First-principles data

Calculations on tetragonal AsLiMn (P4/nmm) with DFT (PBEsol) yield an electronic density of states near the Fermi level (within about 0.4 eV) of 0.209 states/eV per atom and a largest local magnetic moment (spin contribution) of 3.313 μ_B. Experimentally, AsLiMn (P4/nmm) has an ordered moment of 3.72 μB (for Mn, at 1.6 K, by neutron diffraction, on a powder).

With DFT (PBE), we obtain for a neutral N vacancy in beta-TaNO (P21/c) (24-atom cell, from the pure elements) a formation energy E_f of 2.66 eV.

With DFT (PBE), we obtain for a (110)-oriented film of CoFe (film thickness ~8 Å) a vacuum work function of 4.85 eV.

With DFT (r2SCAN), we obtain for trigonal Cd2HgS2Te(11-20) (P3m1) (6.4 Å slab) a CBM depth below vacuum of 3.98 eV.

Calculations on α-gallia(0001) (R-3c) (9.1 Å slab) with DFT (LDA) yield a CBM depth below vacuum of 4.65 eV. As measured, Ga2O3 (C2/m) has an electron affinity of 4 eV.

Calculations on trigonal BaO9Sr2Ti3 (P-3m1) with SevenNet-0 (machine-learned potential) yield an elastic-constant Debye temperature TD of 612.5 K.

With DFT (LDA), we obtain for the (11-20) surface of Zr3NbC4 (R-3m) (8.2 Å film) a vacuum work function of 3.44 eV.

With DFT (PBEsol), we obtain for the Al_Si defect (site 1 of 2) in tetragonal HfO8Si2Sn (I-4m2) (sublattice concentration 1/6) a substitution energy of 2.59 eV.

Calculations on AlIn3P2As2 (Fmm2) with PBE+D4 yield a hole effective mass (harmonic mean over directions) of 0.125 m_0.

With vdW-DF2, we obtain for the neutral H_i defect in monoclinic MgNiO2 (C2/m) (24-atom cell, chemical potentials of the pure elements) (remark: doubtful: it includes the strain energy of another functional's geometry) a formation energy E_f of 2.09 eV.

Calculations on trigonal As5Ga4In2Sb (P3m1) with DFT (PBE) (remark: doubtful: it includes the strain energy of another functional's geometry) yield a formation enthalpy of -0.23 eV/atom.

With HSE06@PBE, we obtain for a (001) slab of cubic RbF (rubidium fluoride) (Fm-3m) (8.2 Å slab) a computed band-gap energy of 6.80 eV. In the lab, bulk RbF (Fm-3m) shows a band gap of 10.0 eV (approximate value).